DFT results

Crystal	Space group	Method	Calculated minimum vertical band gap [eV]	experiment
ScNbO4	Cmc21	HSE06	4.571	ScNbO4 (monoclinic wolframite-type, P2/c): band gap = 4.8 eV (powder, UV-vis diffuse reflectance)
LaInOSe2	Aem2	PBE0	2.681	-